rhombohedral Cu₃TeS₃Cl (space group R3m), +1% isotropic strain within the (112̄0) plane
functional: DFT (r2SCAN)
remark: without LO-TO splitting
top zone-centre optical mode: 351 cm^-1
experiment: unstrained Cu3TeS3Cl (R3m): highest zone-centre phonon 359 cm⁻¹ (powder, Raman)

orthorhombic barium peroxide (BaO₂) (space group Pnma)
functional: SevenNet-0+D3(BJ) (machine-learned potential)
cell volume per atom: 17.1 Å^3/atom
experiment: BaO2 (I4/mmm): volume 16.33 Å³/atom (diffraction)

tetragonal PbCdTe₂ (space group P4/mmm), under 1.5 GPa
functional: MACE-MPA-0 (machine-learned potential)
cell volume per atom: 31.2 Å^3/atom

rhombohedral MoSTe (space group R3m), under 1 GPa
functional: PBE+D2
calculated lowest direct bandgap: 1.446 eV

orthorhombic TaWCN (space group Pmm2)
functional: DFT-PBEsol
density of states within about 0.2 eV of the Fermi energy: 0.088 states/eV per atom

rhombohedral Li₂CdZnF₆ (space group R3), (112̄0) biaxial strain, ε∥ = -1.5%, ε⊥ = 0
functional: vdW-DF2
electron effective mass m*: 0.52 m₀

pseudobrookite magnesium dititanate
functional: DFT-PBE
calculated energy band gap: 2.82 eV
experiment: band gap 3.4 eV (pseudobrookite)

rhombohedral CdCu₃SnSiO₈ (space group R3m), -1% isotropic strain within the (0001) plane
functional: hybrid DFT (HSE06)
largest on-site spin moment: 0.752 μ_B

tetragonal Ba₂ScBiO₆ (space group P4/mmm)
functional: DFT-PBE
remark: without LO-TO splitting
top zone-centre optical mode: 576 cm^-1

monoclinic Rb₆Mn₂O₅ (space group C2/m)
functional: PBE+U
largest on-site spin moment: 4.420 μ_B

tetragonal HfNbO₄ (space group P4̄m2), -1.2% strain applied along the [110] axis
functional: SevenNet-l3i5 (machine-learned potential)
strain energy: 1.565 meV/atom
uniaxial tensile stress (negative in compression): -3.539 GPa

TaTiRe2 (space group P2/m), -1% biaxial strain in the (001) plane
functional: DFT-PBE
lattice parameter a: 2.755 Å
b-axis length: 4.335 Å
c lattice constant: 5.300 Å
crystallographic density Dx: 15.95 g/cc
mean nearest-neighbour (NN) spacing: 2.674 Å
smallest first-neighbour distance of titanium: 2.666 Å